Simulation summary

| Compound | Symmetry | Case | Theory | Remark | Result | measured |
|---|---|---|---|---|---|---|
| NbHfS₄ | #115 | - | PBEsol | - | E_form -1.01 eV atom⁻¹ | - |
| PtRb₂C₂ | #164 | keeping the K₂PtC₂ lattice | HSE06@PBE | - | calculated minimum direct band gap 2.025 eV | - |
| SrGeTeS6 | P-31c | - | PBE | - | mean atomic volume 25.7 Å3/atom | - |
| AlCo | #221 | keeping the RhAl lattice | rSCAN | doubtful | total magnetic moment per atom 0.28 μB/atom | - |
| In2ClI | Amm2 | - | LDA (VWN) | - | CBM effective mass 0.25 m₀ | - |
| ZrTi₂PbS₆ | #123 | - | LDA | doubtful | near-Fermi-level density of states (DOS, window half-width ≈ 0.2 eV) 0.660 states/eV per atom | - |
| BAs | #194 | (0001)-plane biaxial strain: +1% | LDA | without LO-TO splitting | highest optical phonon frequency at Γ 815 1/cm | unstrained BAs (zinc blende, F-43m): highest zone-centre phonon 698 cm⁻¹ (single crystal, 294 K, Raman spectroscopy) |
| Na₂H₆SnS₆ | - | two-dimensional crystal | PBEsol | - | out-of-plane distance between the outermost atoms 4.752 angstrom; a 7.266 angstrom; average first-shell bond length around the S site 1.357 angstrom | - |
| WTiO₅ | #107 | - | PBEsol | doubtful | directionally averaged hole effective mass (harmonic mean) 1.418 m₀ | - |
| Ge3Sc2Se3Te3 | C2/m | at 1.5 GPa | r2SCAN | - | mean atomic volume 25.3 Å3/atom | - |
| Al₂In₅N₇ | #5 | (001)-plane biaxial strain: +1.6% | PBEsol | - | a 10.94 angstrom; length of lattice vector b 4.878 angstrom; unit-cell edge length c 7.435 angstrom; density 6.126 g cm⁻³; ⟨dNN⟩ 2.017 angstrom; distance from indium to the closest atom in its first coordination shell 2.149 angstrom | - |
| tetragonal PbTiO3 | P4mm | +4.5% uniaxial strain along [110] | PBE | - | calculated band gap 1.50 eV | - |
| MgSiO3 | Cm | at 2.5 GPa | PBEsol | - | mean atomic volume 9.6 Å3/atom | MgSiO3 (Pbca) at ambient pressure: volume 10.43 Å³/atom (diffraction) |
| SnGeSe₄ | - | two-dimensional crystal | LDA | - | VBM depth below vacuum 6.03 eV | - |
| GeSSe | #164 | - | PBE+D3(BJ) | - | density 4.879 g cm⁻³; ⟨dNN⟩ 2.495 angstrom; a 3.502 angstrom; unit-cell edge length c 11.77 angstrom; average nearest-neighbor distance at the 6-coordinate Ge site 2.495 angstrom | GeSSe (α): density 4 g/cm³ |
| PtHfS₂Se₂ | #10 | - | PBE+D3(BJ) | - | average nearest-neighbor distance at the 6-coordinate Hf site 2.585 angstrom | - |
| GaSc₂Y₂N₅ | #160 | - | PBEsol | - | directionally averaged hole effective mass (harmonic mean) 0.573 m₀ | - |
| Pm | #225 | - | PBE | 4f levels left out | calculated band gap 0.00 eV | Pm (phase not stated): band gap 0 eV (metallic, no gap) |
| Pt4SiGe3 | Pm | - | PBE | - | average nearest-neighbor distance at the 4-coordinate Pt site 2.527 angstrom | - |
| Sn₄Ge₄Se₇Te | #6 | uniaxially strained by +2% along [100] | rVV10 | - | mean atomic volume 27.9 Å3/atom | - |
| AlGa₂BAs₄ | #6 | uniaxially strained by -1.5% along [100] | MACE-MPA-0 (machine-learned potential) | - | mean atomic volume 21.0 Å3/atom | - |
| Ga₂AlP₃ | #44 | - | GFN1-xTB (tight binding) | - | mean atomic volume 22.1 Å3/atom | - |
| antiperovskite SnSc₃C | - | keeping the Sc₃AlC lattice | PBEsol | - | ⟨dNN⟩ 2.421 angstrom; average nearest-neighbor distance at the 12-coordinate Sn site 3.162 angstrom | - |
| SbB₅P₆ | #38 | - | r2SCAN+rVV10 | doubtful: it includes the strain energy of another functional's geometry | E_form 0.39 eV atom⁻¹ | - |